crystal & space group & case & functional & remark & E$_f$ [eV per atom] & lab value \\
\hline
orthorhombic calcium manganate & Pnma & - & LAK & not the ground state; doubtful: it includes the strain energy of another functional's geometry & -2.62 & formation enthalpy -1238 kJ/mol (powder) \\
tetragonal Sn$_2$InAu & P4/mmm & - & DFT-PBEsol & - & -0.07 & - \\
AlGa2N3 & P-3m1 & - & DFT (r2SCAN) & doubtful: it includes the strain energy of another functional's geometry & -0.59 & - \\
Cs4Si2AsP3 & Cm & - & PBE+D3(BJ) & doubtful: it includes the strain energy of another functional's geometry & -0.48 & - \\
RbKS3 & Cmc21 & - & SCAN & doubtful: it includes the strain energy of another functional's geometry & -0.99 & - \\
orthorhombic MoWTe$_4$ & Pmn2$_1$ & nanosheet, 1 layer & SevenNet-0 (machine-learned potential) & doubtful: it includes the strain energy of another functional's geometry & -0.27 & - \\
monoclinic MoTa$_3$W$_4$ & Pm & - & DFT-PBEsol & - & 0.09 & - \\
monoclinic Mo$_2$S$_2$SeTe & Pm & nanosheet, 1 layer & SevenNet-0+D3(BJ) (machine-learned potential) & - & -0.67 & - \\
Mg3S2Te & P31m & - & DFT-PBE & doubtful: it includes the strain energy of another functional's geometry & -1.21 & - \\
monoclinic Ti$_3$HfSi$_3$Ge & Pm & - & DFT (r2SCAN) & - & -0.76 & - \\
monoclinic InSc$_5$N$_6$ & C2/m & - & DFT-PBEsol & - & -1.71 & - \\
CaPbB4C4 & I422, #97 & - & DFT-PBEsol & - & 0.05 & - \\